Computed values

With HISS, we obtain for Ca4SeSF4 (C2/m) a theoretical band-gap energy of 4.65 eV.
Calculations on KIrS2 (R-3m) with DD-RSH-CAM yield a theoretical band-gap energy of 2.73 eV.
With DFT-PBEsol, we obtain for BaAuSeF (P4/nmm) a theoretical band-gap energy of 0.42 eV.
With DFT-PBEsol, we obtain for Ti2ZnN MAX phase (-1.2% uniaxial strain parallel to [1-100]) a theoretical band-gap energy of 0.00 eV.
Calculations on V5Pt (Cmmm) (using the V5Ni cell parameters) with DFT-HSE06 yield a theoretical band-gap energy of 0.00 eV.
With DFT-HSE06, we obtain for ThOsH6 (R-3m) (under 4 GPa pressure) a theoretical band-gap energy of 3.19 eV.
Calculations on RbAgSnCl6 (P312) with PBEsol+SOC yield a theoretical band-gap energy of 1.90 eV.
Calculations on MgZnSnO4 (Imma) with DFT-HSE06 yield a theoretical band-gap energy of 3.93 eV.
With MS2, we obtain for NbAl2 (P2/m) a theoretical band-gap energy of 0.00 eV.
With DFT-PBEsol, we obtain for ZnHfO3 (R3c) (-0.75% uniaxial strain parallel to [1-100]) a theoretical band-gap energy of 3.54 eV.
Calculations on ordered In0.5Ga0.5AlO3 (R-3) with HISS yield a theoretical band-gap energy of 6.11 eV.
With DD-r2SCANH, we obtain for La3H2FCl6 (Cm) a theoretical band-gap energy of 7.04 eV.
With TM, we obtain for ScRh2NiB (P4/mmm) (under biaxial strain of +1.5% in the (110) plane) a theoretical band-gap energy of 0.00 eV.
With DFT-HSE06, we obtain for ZnLaRu2Ge2 (P4mm) (using the MgLaRu2Ge2 cell parameters) a theoretical band-gap energy of 0.00 eV.
With DFT (LDA), we obtain for alpha-quartz germania (P3_221) a theoretical band-gap energy of 3.47 eV. When it is measured, the band gap is 6.6 eV (hexagonal, quartz type).
With rev-vdW-DF2, we obtain for Mo4Ag (I4/m) a theoretical band-gap energy of 0.00 eV.
Calculations on LuCuS2 (P3m1) with mTASK yield a theoretical band-gap energy of 2.32 eV.
Calculations on WTa (Fd-3m) with DFT-HSE06 yield a theoretical band-gap energy of 0.00 eV.
Calculations on InGa3P3Bi (R3m) with HISS yield a theoretical band-gap energy of 0.00 eV.
Calculations on TaTiCN (R3m) with DFT-HSE06 yield a theoretical band-gap energy of 0.00 eV.
Calculations on Hf2B3C (Imm2) with DFT-HSE06 yield a theoretical band-gap energy of 0.00 eV.
With DFT-HSE06, we obtain for InAuO2 (P6_3/mmc) a theoretical band-gap energy of 1.09 eV.
With DFT-HSE06, we obtain for VCu3 (Fm-3m) a theoretical band-gap energy of 0.00 eV.
Calculations on CaB2HfO6 (R-3c) (under biaxial strain of -1.2% in the (0001) plane) with PBE0+SOC yield a theoretical band-gap energy of 7.74 eV.
With MS2, we obtain for FrBrCl (C2/m) a theoretical band-gap energy of 2.78 eV.
Calculations on Mg2BiAsP2 (P1) with RS-DDH yield a theoretical band-gap energy of 1.22 eV.
With HSE12s, we obtain for Ta2RhNiCu2Al2 (P-4m2) a theoretical band-gap energy of 0.00 eV.
With DFT-r2SCAN, we obtain for CSi11 (P-4m2) (remark: doubtful: the gap is so narrow that the bands may be crossed or inverted) a theoretical band-gap energy of 0.02 eV.
Calculations on ordered YSc0.5In0.5N2 (Cmmm) (-1% uniaxial strain parallel to [010]) with DFT-HSE06 yield a theoretical band-gap energy of 1.89 eV.
With r2SCAN0, we obtain for ordered In0.4Al0.6P (I-4m2) a theoretical band-gap energy of 3.16 eV.
With DFT-HSE06, we obtain for ordered Ga0.25In0.75As (P2/m) (under 3 GPa pressure) a theoretical band-gap energy of 0.00 eV. Experimentally, Ga0.25In0.75As (alloy, F-43m) at ambient pressure has a band gap of 0.57 eV (13 K, photoluminescence).
Calculations on ordered Mg0.4Cd0.6Se (R-3m) (strained +5.4% in shear between [1-100] and [11-20]) with DFT-HSE06 yield a theoretical band-gap energy of 0.95 eV.